Benchmark for Cd3Al2Si3O12 (Ia-3d)

Volume: calculated: PBE0 10.33 Å³/atom; DFT (r2SCAN) 10.33 Å³/atom | experiment: 10.16 Å³/atom (diffraction)